DD-RSH-CAM predicts that beta-zinc tetraborate has a calculated widest gap near the Fermi level of 9.966 eV and a calculated gap between filled and empty levels of 9.966 eV.
HISS gives a neutral Cr-site vacancy (VCr) in potassium gallium chromium oxide (KGaCr2O8) (C2/m) (36 atoms per supercell) a calculated widest gap near the Fermi level of 3.779 eV, a calculated gap between filled and empty levels of 3.779 eV, a net spin moment of the cell of 2 μB and a largest spin moment on one atom of 0.834 μB.
DFT (LDA) gives a substitutional S impurity at the Se site (SSe) in tetradymite-type Bi2Se2Te (on 1 of 14 sublattice sites) a calculated widest gap near the Fermi level of 0.414 eV and a calculated gap between filled and empty levels of 0.414 eV. Experimentally, undoped Bi2Se2Te (alloy, R-3m) has a band gap of 0.25 eV (ARPES at 10-80 K).
DFT-HSE06 predicts that SiO2 (C2/c) has a calculated widest gap near the Fermi level of 7.611 eV and a calculated gap between filled and empty levels of 7.611 eV. In experiments on SiO2 (phase not stated), the band gap is 9.0 eV (300 K).
DD-PBE0 gives a substitutional In impurity at the Sn site (InSn) in thallium tin trichloride (P-1) (on 1 of 6 sublattice sites) (remark: doubtful) a calculated widest gap near the Fermi level of 1.756 eV.
DFT-HSE06 gives a neutral Se-site vacancy (VSe) (site 2 of 2) in ordered PbSe0.75Te0.25 (Cmmm) (32 atoms per supercell) (remark: doubtful: the k-points may have missed a band edge, or a crossing of bands) a calculated widest gap near the Fermi level of 0.514 eV and a calculated gap between filled and empty levels of 0.514 eV.
HSE12 gives Rb substituting for K in K2RuF2Cl4 (C2/m) (1 in 8) (remark: doubtful) a calculated widest gap near the Fermi level of 2.861 eV.
DFT-HSE06 predicts that a substitutional Fe impurity at the Ge site (FeGe) in Ga1 Ge1 Na1 S4 (I-4) (on 1 of 4 sublattice sites) has a calculated widest gap near the Fermi level of 1.243 eV, a calculated gap between filled and empty levels of 1.243 eV, a net spin moment of the cell of 4 μB and a largest spin moment on one atom of 3.439 μB.
DFT-HSE06 predicts that ordered Mg0.25Zn0.75S0.5Se0.5 (R3m) has a calculated widest gap near the Fermi level of 2.651 eV and a calculated gap between filled and empty levels of 2.651 eV.
DFT-HSE06 gives a substitutional Hf impurity at the Ga site (HfGa) in hexagonal gallium nitride (on 1 of 18 sublattice sites) a calculated widest gap near the Fermi level of 2.989 eV and a calculated gap between filled and empty levels of 0.000 eV. In the lab, undoped GaN (P63mc) shows a band gap of 3.34 eV.
r2SCAN+rVV10 gives Sr2MnGe2O7 melilite a calculated widest gap near the Fermi level of 1.591 eV and a calculated gap between filled and empty levels of 1.591 eV. Experimentally, Sr2MnGe2O7 (P-421m) has a band gap of 3.5 eV (powder, diffuse reflectance).
DFT-HSE06 gives Se substituting for Si in thortveitite (Sc2Si2O7) (C2/m) (1 in 8) a calculated widest gap near the Fermi level of 4.783 eV and a calculated gap between filled and empty levels of 4.783 eV.
DFT-HSE06 gives a substitutional Ge impurity at the Si site (GeSi) in orthorhombic beryllium silicon nitride (Pna21) (on 1 of 8 sublattice sites) a calculated widest gap near the Fermi level of 6.473 eV and a calculated gap between filled and empty levels of 6.473 eV.
HSEsol gives Pb substituting for Sr in BaSrMnO4 (I4mm) (1 in 4) a calculated widest gap near the Fermi level of 1.783 eV, a calculated gap between filled and empty levels of 1.783 eV, a net spin moment of the cell of 0.000 μB and a largest spin moment on one atom of 2.676 μB.
HSEsol gives barium aluminum niobate (Fm-3m) a calculated widest gap near the Fermi level of 4.625 eV and a calculated gap between filled and empty levels of 4.625 eV.
DFT-PBEsol predicts that a neutral Te-site vacancy (VTe) in a sheet of indium monotelluride (36 atoms per supercell) has a calculated widest gap near the Fermi level of 0.642 eV and a calculated gap between filled and empty levels of 0.642 eV.
LC-ωPBE gives Cd6 Hg2 P1 S7 (Cmm2) (intermediate defect pair) a calculated widest gap near the Fermi level of 2.275 eV, a calculated gap between filled and empty levels of 0.000 eV and a largest spin moment on one atom of 0.468 μB.
DFT-HSE06 predicts that ordered CdSe0.625Te0.375 (P3m1) has a calculated widest gap near the Fermi level of 0.930 eV and a calculated gap between filled and empty levels of 0.930 eV.
DFT-r2SCAN gives a neutral Sn-on-Pb antisite (site 3 of 6) in Pb6Sn2Se7Te (Pm) (32-atom cell) a calculated widest gap near the Fermi level of 0.448 eV and a calculated gap between filled and empty levels of 0.448 eV.
HISS+SOC gives ZrS (I41md) a calculated widest gap near the Fermi level of 0.392 eV and a calculated gap between filled and empty levels of 0.392 eV. Experimentally, ZrS (NaCl type, Fm-3m) has a band gap of 0 eV (a metal, no gap).
r2SCAN+rVV10 predicts that a substitutional Si impurity at the Al site (SiAl) (site 1 of 2) in gallium aluminum antimonide (Ga4Al3Sb7) (P1) (on 1 of 6 sublattice sites) has a calculated widest gap near the Fermi level of 0.685 eV and a calculated gap between filled and empty levels of 0.000 eV.
r2SCAN0 predicts that a neutral Al interstitial (Al_i) in Al2 Ga6 N1 P7 (Cm) (48 atoms per supercell) has a calculated widest gap near the Fermi level of 0.430 eV, a calculated gap between filled and empty levels of 0.000 eV, a net spin moment of the cell of 1 μB and a largest spin moment on one atom of 0.099 μB.
DFT-HSE06 predicts that Cl substituting for Br in CsBeBr3 (R3m) (1 in 27) (remark: doubtful: it relaxed to a cell whose proportions differ from the given one's by over 8%) has a calculated widest gap near the Fermi level of 5.520 eV and a calculated gap between filled and empty levels of 5.520 eV.
DFT-r2SCAN predicts that francium sodium thallium fluoride (Fr2NaTlF6) (Fm-3m) has a calculated widest gap near the Fermi level of 4.274 eV and a calculated gap between filled and empty levels of 4.274 eV.
DFT-HSE06 predicts that a substitutional In impurity at the Ga site (InGa) (4-fold site) in Al1 Ga4 N3 P2 (C2) (on 1 of 12 sublattice sites) has a calculated widest gap near the Fermi level of 2.214 eV and a calculated gap between filled and empty levels of 2.214 eV.
HISS predicts that Hf3 Se4 Te2 (C2/m) has a calculated widest gap near the Fermi level of 0.776 eV and a calculated gap between filled and empty levels of 0.776 eV.
DFT-r2SCAN predicts that a substitutional Cu impurity at the Au site (CuAu) in francium potassium gold phosphide (FrKAu4P2) (I-4m2) (on 1 of 16 sublattice sites) has a calculated widest gap near the Fermi level of 1.131 eV and a calculated gap between filled and empty levels of 1.131 eV.
DFT-HSE06 predicts that a neutral La-site vacancy (VLa) (site 2 of 4) in H-type lanthanum disilicate (44 atoms per supercell) has a calculated widest gap near the Fermi level of 4.527 eV, a calculated gap between filled and empty levels of 1.261 eV, a net spin moment of the cell of 3 μB and a largest spin moment on one atom of 0.636 μB.
DFT-r2SCAN predicts that Ga4SnSb2Te (I-42m) has a calculated widest gap near the Fermi level of 0.340 eV and a calculated gap between filled and empty levels of 0.340 eV.
B3LYP predicts that N substituting for S (site 5 of 8) in Mg3Zn5S8 (P3m1) (1 in 24) (remark: doubtful: the run may have ended in a false, metastable or unconverged electronic or spin state) has a calculated widest gap near the Fermi level of 3.136 eV, a calculated gap between filled and empty levels of 0.000 eV, a net spin moment of the cell of 0.000 μB and a largest spin moment on one atom of 0.260 μB.
DFT-PBEsol gives tellurium dioxide (P212121) a calculated widest gap near the Fermi level of 2.859 eV and a calculated gap between filled and empty levels of 2.859 eV. When TeO2 (amorphous) is measured, the optical gap is 3.44 eV.
DFT-HSE06 predicts that a substitutional Lu impurity at the Te site (LuTe) in β-tellurium trioxide (with 25% lutetium) has a calculated widest gap near the Fermi level of 0.924 eV, a calculated gap between filled and empty levels of 0.000 eV, a net spin moment of the cell of 3 μB and a largest spin moment on one atom of 0.443 μB. In the lab, undoped TeO3 (VF3-type rhombohedral (phase I, beta-TeO3), R-3c) shows a band gap of 3.25 eV (powder).